According to DFT-HSE06, orthorhombic VRb2I5Br [Fmm2, no. 42] has a largest unsigned sphere-projected magnetic moment among vanadium sites of 1.19 Bohr magnetons.
At the DFT-HSE06 level, Ca4Fe3CrO10 [P21/c] shows a largest unsigned sphere-projected magnetic moment among iron sites of 3.97 Bohr magnetons, a largest unsigned sphere-projected magnetic moment among chromium sites of 2.33 Bohr magnetons and a largest unsigned sphere-projected magnetic moment among oxygen sites of 0.18 Bohr magnetons.
According to DFT-HSE06, monoclinic Sn2CeLiBr8 [P2/m, no. 10] has a largest unsigned sphere-projected magnetic moment among cerium sites of 0.99 Bohr magnetons.
At the DFT-HSE06 level, trigonal InNiTlF6 [P312, no. 149] shows a largest unsigned sphere-projected magnetic moment among nickel sites of 1.76 Bohr magnetons.
At the DFT-HSE06 level, trigonal Ir2NiF9 [P321, no. 150] shows a largest unsigned sphere-projected magnetic moment among nickel sites of 1.77 Bohr magnetons and a largest unsigned sphere-projected magnetic moment among iridium sites of 0.40 Bohr magnetons.
At the DFT-HSE06 level, tetragonal NiRb2I5 [I4mm, no. 107] shows a largest unsigned sphere-projected magnetic moment among nickel sites of 1.32 Bohr magnetons.
According to DFT-HSE06, triclinic manganese metatitanate [P-1, no. 2] has a largest unsigned sphere-projected magnetic moment among manganese sites of 4.12 Bohr magnetons. Experiment gives MnTiO3 (I, R-3) an ordered moment of 4.55 μB (for Mn, neutron diffraction).
At the DFT-HSE06 level, CsCdVCl6 [C2] shows a largest unsigned sphere-projected magnetic moment among vanadium sites of 1.75 Bohr magnetons.
According to DFT-HSE06, TlYCo2Cl8 [R-3] has a largest unsigned sphere-projected magnetic moment among cobalt sites of 2.57 Bohr magnetons.
At the DFT-HSE06 level, triclinic C20H20Br2CuN4O4 [P-1, no. 2] shows a largest unsigned sphere-projected magnetic moment among copper sites of 0.66 Bohr magnetons.
At the DFT-HSE06 level, trigonal NiZnSrF6 [P-31c, no. 163] shows a largest unsigned sphere-projected magnetic moment among nickel sites of 1.76 Bohr magnetons.
According to DFT-HSE06, tetragonal Mn(VO)2(PO4)2·4H2O [I4/m, no. 87] has a largest unsigned sphere-projected magnetic moment among manganese sites of 4.24 Bohr magnetons, a largest unsigned sphere-projected magnetic moment among vanadium sites of 0.75 Bohr magnetons and a largest unsigned sphere-projected magnetic moment among oxygen sites of 0.10 Bohr magnetons.
At the DFT-HSE06 level, tetragonal MnLiRbI4 [I-4, no. 82] shows a largest unsigned sphere-projected magnetic moment among manganese sites of 4.56 Bohr magnetons.
At the DFT-HSE06 level, monoclinic PtNi3O6 [P21/c, no. 14] shows a largest unsigned sphere-projected magnetic moment among nickel sites of 1.48 Bohr magnetons and a largest unsigned sphere-projected magnetic moment among platinum sites of 0.10 Bohr magnetons.
At the DFT-HSE06 level, Li5PtO4 [P-1] shows a largest unsigned sphere-projected magnetic moment among platinum sites of 0.47 Bohr magnetons.
According to DFT-HSE06, triclinic Mo2Cu3O9 [P-1, no. 2] has a largest unsigned sphere-projected magnetic moment among copper sites of 0.74 Bohr magnetons and a largest unsigned sphere-projected magnetic moment among oxygen sites of 0.16 Bohr magnetons. In experiments on Mo2Cu3O9 (monoclinic P2_1/m, P21/m), the ordered moment is 0.57 μB (for Cu, 1.6 K, neutron powder diffraction).
At the DFT-HSE06 level, KRu2O8 [C2/m] shows a largest unsigned sphere-projected magnetic moment among ruthenium sites of 0.21 Bohr magnetons.
According to DFT-HSE06, triclinic UP2O7 [P1, no. 1] has a largest unsigned sphere-projected magnetic moment among uranium sites of 1.69 Bohr magnetons.
At the DFT-HSE06 level, CaFe2SnO6 [R3] shows a largest unsigned sphere-projected magnetic moment among iron sites of 3.99 Bohr magnetons.
According to DFT-HSE06, triclinic Nb3Ba7O15 [P1, no. 1] has a largest unsigned sphere-projected magnetic moment among oxygen sites of 0.49 Bohr magnetons.
According to DFT-HSE06, orthorhombic Ti2Rb3Cl9 [Cmc21, no. 36] has a largest unsigned sphere-projected magnetic moment among titanium sites of 0.80 Bohr magnetons.
According to DFT-HSE06, Mg2FeRuO6 [R3] has a largest unsigned sphere-projected magnetic moment among iron sites of 3.92 Bohr magnetons, a largest unsigned sphere-projected magnetic moment among ruthenium sites of 1.56 Bohr magnetons and a largest unsigned sphere-projected magnetic moment among oxygen sites of 0.10 Bohr magnetons.
At the DFT-HSE06 level, olivine lithium nickel phosphate shows a largest unsigned sphere-projected magnetic moment among nickel sites of 1.74 Bohr magnetons. Experiment gives it an ordered moment of 2.2 μB (for Ni, give or take 0.2, at 5 K, by neutron diffraction, on a single crystal).
According to DFT-HSE06, rhombohedral Pa3Li3Se8 [R-3m, no. 166] has a largest unsigned sphere-projected magnetic moment among protactinium sites of 0.85 Bohr magnetons.
According to DFT-HSE06, monoclinic CoLi4PoO6 [C2, no. 5] has a largest unsigned sphere-projected magnetic moment among cobalt sites of 2.63 Bohr magnetons.
According to DFT-HSE06, orthorhombic CoNa5F8 [Cmmm, no. 65] has a largest unsigned sphere-projected magnetic moment among cobalt sites of 3.20 Bohr magnetons and a largest unsigned sphere-projected magnetic moment among fluorine sites of 0.11 Bohr magnetons.
According to DFT-HSE06, monoclinic AgVO5As [C2/c, no. 15] has a largest unsigned sphere-projected magnetic moment among vanadium sites of 0.81 Bohr magnetons.
According to DFT-HSE06, orthorhombic U2O2Cl5 [Cmmm, no. 65] has a largest unsigned sphere-projected magnetic moment among uranium sites of 1.57 Bohr magnetons.
According to DFT-HSE06, monoclinic Ru2NiBaO8 [C2/m, no. 12] has a largest unsigned sphere-projected magnetic moment among nickel sites of 1.63 Bohr magnetons, a largest unsigned sphere-projected magnetic moment among ruthenium sites of 0.78 Bohr magnetons and a largest unsigned sphere-projected magnetic moment among oxygen sites of 0.20 Bohr magnetons.
At the DFT-HSE06 level, tetragonal bismuth cuprate [I4cm, no. 108] shows a largest unsigned sphere-projected magnetic moment among copper sites of 0.70 Bohr magnetons. Experimentally, Bi2CuO4 (P4/ncc) has an ordered moment of 0.93 μB (for Cu, 1.5 K, neutron powder diffraction).
According to DFT-HSE06, Mn3Cr3Nb2O16 [P1] has a largest unsigned sphere-projected magnetic moment among manganese sites of 2.72 Bohr magnetons, a largest unsigned sphere-projected magnetic moment among chromium sites of 2.42 Bohr magnetons and a largest unsigned sphere-projected magnetic moment among oxygen sites of 0.10 Bohr magnetons.
At the DFT-HSE06 level, rhombohedral Ru2RbO8 [R-3m, no. 166] shows a largest unsigned sphere-projected magnetic moment among ruthenium sites of 0.21 Bohr magnetons.